DFT results

Calculations on Al3InSi2O10 (#34) with HSE06+BSE yield a refractive index at 589 nm including excitonic effects of 1.733.
With HSE06+BSE, we obtain for Mg2ZnO3 (#139) a refractive index at 589 nm including excitonic effects of 1.906.
With HSE06+BSE, we obtain for Y2Ge2O7 (P21/m) a refractive index at 589 nm including excitonic effects of 1.920. Measurements on Y2Ge2O7 (P41212) find a refractive index of 1.84.
Calculations on rock-salt MgSe (#225) (-3% equibiaxial strain in (001)) with G0W0+BSE yield a refractive index at 589 nm including excitonic effects of 2.735. In the lab, unstrained MgSe (rock salt, Fm-3m) shows a refractive index of 2.44 (at 589 nm).
With HSE06+BSE, we obtain for B2NP (#122) (-3.6% biaxial strain parallel to (001), zero out-of-plane strain) a refractive index at 589 nm including excitonic effects of 2.755.
With HSE06+BSE, we obtain for CdSiN2 (#122) (pressurized to 20 GPa) a refractive index at 589 nm including excitonic effects of 2.301.
With G0W0+BSE, we obtain for ZnSiO3 (#161) a refractive index at 589 nm including excitonic effects of 1.880. In experiments on ZnSiO3 (amorphous), the refractive index is 1.65 (at 589 nm).
Calculations on BeZnTe2 (P3m1) (-2.25% biaxial strain in the (0001) plane, other dimensions held) with HSE06+BSE yield a refractive index at 589 nm including excitonic effects of 3.108.
Calculations on orthorhombic perovskite LaScO3 with G0W0+BSE yield a refractive index at 589 nm including excitonic effects of 2.093. In experiments on LaScO3 (Pnma), the refractive index is 2.11 (film, ellipsometry at 400 nm).
With G0W0+BSE, we obtain for two-layer pseudowollastonite (CaSiO3) (C2/c) (+2% biaxial strain in the (001) plane) a refractive index at 589 nm including excitonic effects of 1.682. When unstrained CaSiO3 (pseudowollastonite, C2/c) is measured, the refractive index is 1.611 (at 589 nm).
Calculations on Mg2SrBr6 (#189) with HSE06+BSE yield a refractive index at 589 nm including excitonic effects of 2.230.
With HSE06+BSE, we obtain for InGaO3 (#161) (+0.75% equibiaxial strain in (0001)) a refractive index at 589 nm including excitonic effects of 2.124.
With HSE06+BSE, we obtain for BaTa2O6 (P4/mmm) a refractive index at 589 nm including excitonic effects of 2.360.
Calculations on MgGa4O7 (#15) with HSE06+BSE yield a refractive index at 589 nm including excitonic effects of 1.897.
Calculations on MgO (Fm-3m) (+0.8% uniaxial strain along [110]) with G0W0+BSE yield a refractive index at 589 nm including excitonic effects of 1.774. Experimentally, unstrained MgO (Fm-3m) has a refractive index of 1.736 (mean index).
Calculations on CsLiZnO2 (I-4m2) with HSE06+BSE yield a refractive index at 589 nm including excitonic effects of 1.994.